{"compound": "MnNbCo4", "space_group": "F-43m, No. 216", "method": "vdW-DF2", "formation enthalpy [eV per atom]": -0.11}
{"compound": "Ti2ZrRuN4", "space_group": "P-6m2, No. 187", "method": "LAK", "remark": "doubtful: it includes the strain energy of another functional's geometry", "formation enthalpy [eV per atom]": -0.92}
{"compound": "ordered Sn0.1Ge0.3Si0.6", "space_group": "I-4m2, No. 119", "method": "HSE06 hybrid DFT", "remark": "doubtful: it includes the strain energy of another functional's geometry", "formation enthalpy [eV per atom]": 0.06}
{"compound": "Ti2Nb2WRu3", "space_group": "P4mm, No. 99", "method": "r2SCAN meta-GGA", "formation enthalpy [eV per atom]": -0.44}
{"compound": "AuBiCo6In4", "space_group": "P3m1", "method": "vdW-DF2", "remark": "doubtful: it includes the strain energy of another functional's geometry", "formation enthalpy [eV per atom]": 0.34}
{"compound": "RbBeSb", "space_group": "P63/mmc", "method": "HSE06 hybrid DFT", "formation enthalpy [eV per atom]": -0.28}
{"compound": "ZnHfNbC", "space_group": "P2/m, No. 10", "method": "r2SCAN+SOC", "formation enthalpy [eV per atom]": -0.55}
{"compound": "W4GeC", "space_group": "P2/c, No. 13", "method": "r2SCAN meta-GGA", "formation enthalpy [eV per atom]": 0.43}
{"compound": "Cd3Ag2Zn2P4", "space_group": "P-3m1, No. 164", "method": "vdW-DF-cx", "remark": "doubtful: it includes the strain energy of another functional's geometry", "formation enthalpy [eV per atom]": 0.09}
{"compound": "Cr6N", "space_group": "P-31m, No. 162", "method": "OFR2", "remark": "doubtful: it includes the strain energy of another functional's geometry", "formation enthalpy [eV per atom]": 0.04}
{"compound": "ScAgSe2", "space_group": "P2_12_12_1, No. 19", "method": "DFT (PBEsol)", "formation enthalpy [eV per atom]": -1.08}
{"compound": "ordered Sb2Se0.5S0.5Te2", "space_group": "Pm, No. 6", "method": "r2SCAN+D3(BJ)", "formation enthalpy [eV per atom]": -0.16}
{"compound": "Ta4NbW5", "space_group": "P4/mmm", "method": "vdW-DF", "remark": "doubtful: it includes the strain energy of another functional's geometry", "formation enthalpy [eV per atom]": -0.08}
{"compound": "LaNi2Ge2", "space_group": "I4/mmm, No. 139", "method": "DFT (PBEsol)", "formation enthalpy [eV per atom]": -0.73}
{"compound": "Ca2Fe2Ge2C", "space_group": "C2/m, No. 12", "method": "TM", "remark": "doubtful: it includes the strain energy of another functional's geometry", "formation enthalpy [eV per atom]": -0.37}
{"compound": "MgCd5S6", "space_group": "C222, No. 21", "method": "PBEsol+D3", "remark": "doubtful: it includes the strain energy of another functional's geometry", "formation enthalpy [eV per atom]": -0.82}
{"compound": "Na2FeSnS4", "space_group": "Fmm2", "method": "rSCAN", "remark": "doubtful: it includes the strain energy of another functional's geometry", "formation enthalpy [eV per atom]": -0.84}
{"compound": "K2ZnGeSe4", "space_group": "P4/nbm", "method": "SevenNet-0 (machine-learned potential)", "formation enthalpy [eV per atom]": -0.84}
{"compound": "MoPt3Si2", "space_group": "P4/mmm", "method": "HSE06 hybrid DFT", "remark": "doubtful: it includes the strain energy of another functional's geometry", "formation enthalpy [eV per atom]": -0.26}
{"compound": "CuBiTe", "space_group": "C2/c, No. 15", "method": "HSE06 hybrid DFT", "formation enthalpy [eV per atom]": -0.06}
{"compound": "Cs2Ge2Se5", "space_group": "P2_1/c, No. 14", "method": "DFT (PBEsol)", "formation enthalpy [eV per atom]": -0.70}
{"compound": "ordered Mg0.5Hg0.5S0.75Se0.25", "space_group": "R-3m, No. 166", "method": "DFT (PBEsol)", "formation enthalpy [eV per atom]": -0.73}
{"compound": "Ta2NbGe3C6", "space_group": "P3m1", "method": "MACE-MPA-0 (machine-learned potential)", "formation enthalpy [eV per atom]": 0.23}
{"compound": "BaSr2Ti3O9", "space_group": "P-3m1, No. 164", "method": "SevenNet-0 (machine-learned potential)", "formation enthalpy [eV per atom]": -3.16}
{"compound": "Pt3Cu5", "space_group": "P4mm, No. 99", "method": "rev-vdW-DF2", "remark": "doubtful: it includes the strain energy of another functional's geometry", "formation enthalpy [eV per atom]": -0.08}
{"compound": "CaYIr2Ga", "space_group": "Imm2, No. 44", "method": "MACE-MPA-0 (machine-learned potential)", "formation enthalpy [eV per atom]": -0.73}
{"compound": "InGa5AsSb5", "space_group": "P3m1, No. 156", "method": "rSCAN", "remark": "doubtful: it includes the strain energy of another functional's geometry", "formation enthalpy [eV per atom]": -0.28}
{"compound": "Ge4Sn2S3Te3", "space_group": "P3m1, No. 156", "method": "DFT (PBEsol)", "formation enthalpy [eV per atom]": -0.20}
{"compound": "potassium hexafluoropalladate(IV)", "space_group": "Fm-3m, No. 225", "method": "SCAN+rVV10", "formation enthalpy [eV per atom]": -2.39, "observed": "K2PdF6 (P-3m1): formation enthalpy = -2040 kJ/mol (at 298 K, by solution calorimetry)"}
{"compound": "LaZr2Ge", "space_group": "Cmcm, No. 63", "method": "HSE06 hybrid DFT", "formation enthalpy [eV per atom]": -0.55}
{"compound": "AgCa2AlTe4", "space_group": "I-42m, No. 121", "method": "HSE06 hybrid DFT", "formation enthalpy [eV per atom]": -1.00}
{"compound": "AlSc2CSn", "space_group": "P4/mmm, No. 123", "method": "RPA@r2SCAN", "formation enthalpy [eV per atom]": -0.60}